DFT results

We ran PET-OMat-S (machine-learned potential) on orthorhombic W3GeSi5 (space group Fmm2) and found that its shear modulus (Hill average) is 151.1 GPa, its Young's modulus (Hill average) is 364.5 GPa, its Poisson's ratio (Hill average) is 0.206, its longitudinal speed of sound in a polycrystal is 6.355 km/s, its transverse speed of sound in a polycrystal is 3.865 km/s and its elastic Debye temperature is 528.1 K.
We ran PET-OMat-S (machine-learned potential) on tetragonal CoAuAgGa intermetallic (space group P4mm) and found that its shear modulus (Hill average) is 28.22 GPa, its Young's modulus (Hill average) is 78.16 GPa, its elastic constant C11 is 137.1 GPa, its elastic constant C12 is 93.21 GPa, its elastic constant C13 is 107.7 GPa and its elastic constant C33 is 127.7 GPa.
We ran GGA-PBEsol on monoclinic gadolinium gallium oxide (GdGaO3) (space group C2/m) and found that its shear modulus (Hill average) is 53.68 GPa, its Young's modulus (Hill average) is 143.3 GPa, its largest spin moment on one atom is 6.786 μB, its Poisson's ratio (Hill average) is 0.334, its longitudinal speed of sound in a polycrystal is 5.659 km/s and its transverse speed of sound in a polycrystal is 2.823 km/s.
We ran Stillinger-Weber (force field) on rhombohedral Zn5Se4Te (space group R3m) and found that its shear modulus (Hill average) is 31.46 GPa, its Young's modulus (Hill average) is 82.74 GPa, its Poisson's ratio (Hill average) is 0.315, its longitudinal speed of sound in a polycrystal is 4.675 km/s, its transverse speed of sound in a polycrystal is 2.431 km/s and its elastic Debye temperature is 280.7 K.
We ran PET-OMAD-S (machine-learned potential) on Ti2NP (space group R-3m) and found that its shear modulus (Hill average) is 99.78 GPa, its Young's modulus (Hill average) is 254.9 GPa, its elastic constant C11 is 311.5 GPa, its elastic constant C12 is 111.2 GPa, its elastic constant C13 is 143.8 GPa and its elastic constant C33 is 298.5 GPa.
We ran r²SCAN+D3(BJ) on In6As3Sb2P (space group P31m) and found that its shear modulus (Hill average) is 25.05 GPa, its Young's modulus (Hill average) is 64.93 GPa, its highest zone-centre vibration of the computed cell is 317.5 cm⁻¹, its energy of mixing from In2AsSb and In2AsP in the P3m1 structure is -4.147 meV/atom, its Poisson's ratio (Hill average) is 0.296 and its Vickers hardness (empirical estimate) is 3.783 GPa.
When monoclinic Pd3Pt5Ge4Si4 (space group Cm) is calculated with PET-OMAD-S (machine-learned potential), the shear modulus (Hill average) is 58.78 GPa, the Young's modulus (Hill average) is 157.4 GPa, the highest zone-centre vibration of the computed cell is 389.0 cm⁻¹ and the energy of mixing from Pd2GeSi and Pt2GeSi in the Pmn21 structure is -13.29 meV/atom.
We ran MACE-MPA-0+D3(BJ) (machine-learned potential) on monoclinic In4AlGa3S4Se4 (space group Pm) and found that its shear modulus (Hill average) is 18.41 GPa, its Young's modulus (Hill average) is 45.35 GPa, its highest zone-centre vibration of the computed cell is 371.4 cm⁻¹, its energy of mixing from InGaSSe and InAlSSe in the Pm structure is -9.036 meV/atom and its Poisson's ratio (Hill average) is 0.232.
When triclinic H2Zn4AsPO10 (space group P1) is calculated with MACE-MPA-0 (machine-learned potential), the shear modulus (Hill average) is 27.38 GPa, the Young's modulus (Hill average) is 70.50 GPa, the highest zone-centre vibration of the computed cell is 3494 cm⁻¹, the energy of mixing from HZn2PO5 and HZn2AsO5 in the P-1 structure is 0.923 meV/atom, the Poisson's ratio (Hill average) is 0.287 and the longitudinal speed of sound in a polycrystal is 4.718 km/s.
We ran PET-OMat-S+D3(BJ) (machine-learned potential) on monoclinic bismuth indium selenide (BiInSe3) (space group P2_1/m) and found that its shear modulus (Hill average) is 17.78 GPa, its Young's modulus (Hill average) is 45.66 GPa and its Poisson's ratio (Hill average) is 0.284.
We ran MACE-MPA-0+D3(BJ) (machine-learned potential) on cubic perovskite CaTiO3 and found that its shear modulus (Hill average) is 104.3 GPa, its Young's modulus (Hill average) is 263.8 GPa, its elastic constant C11 is 352.4 GPa, its elastic constant C12 is 103.7 GPa and its elastic constant C44 is 92.71 GPa. Experiment gives CaTiO3 (Pnma) a shear modulus of 105.5 GPa (polycrystal, pulse-echo ultrasonics).
We ran PET-OMAD-S (machine-learned potential) on cubic Nb6PtAu intermetallic (space group Pm-3) and found that its shear modulus (Hill average) is 67.10 GPa, its Young's modulus (Hill average) is 180.0 GPa, its energy of mixing from Nb3Au and Nb3Pt in the Pm-3n structure is 0.085 meV/atom, its Poisson's ratio (Hill average) is 0.341, its longitudinal speed of sound in a polycrystal is 4.911 km/s and its transverse speed of sound in a polycrystal is 2.413 km/s.
When cubic Ga4Sb3P (space group P-43m) is calculated with GGA-PBE, the shear modulus (Hill average) is 31.87 GPa, the Young's modulus (Hill average) is 78.88 GPa, the energy of mixing from GaSb and GaP in the F-43m structure is 50.22 meV/atom, the Poisson's ratio (Hill average) is 0.237, the Vickers hardness (empirical estimate) is 4.813 GPa and the longitudinal speed of sound in a polycrystal is 4.263 km/s.
We ran PET-MAD-S 1.6 (machine-learned potential) on Pd2GeSi (space group Pmc21) and found that its shear modulus (Hill average) is 56.88 GPa, its Young's modulus (Hill average) is 149.4 GPa and its highest zone-centre vibration of the computed cell is 333.6 cm⁻¹.
When monoclinic InGa3Al4P6As2 (space group Pm) is calculated with GFN1-xTB (tight binding), the shear modulus (Hill average) is 31.36 GPa, the Young's modulus (Hill average) is 81.57 GPa, the highest zone-centre vibration of the computed cell is 397.4 cm⁻¹ and the energy of mixing from Ga2Al2P3As and In2Al2P3As in the Pm structure is -37.25 meV/atom.
When Mg3AsP (space group Cmme) is calculated with SevenNet-0 (machine-learned potential), the shear modulus (Hill average) is 30.53 GPa, the Young's modulus (Hill average) is 77.15 GPa, the highest zone-centre vibration of the computed cell is 323.4 cm⁻¹, the Poisson's ratio (Hill average) is 0.264, the longitudinal speed of sound in a polycrystal is 6.078 km/s and the transverse speed of sound in a polycrystal is 3.444 km/s.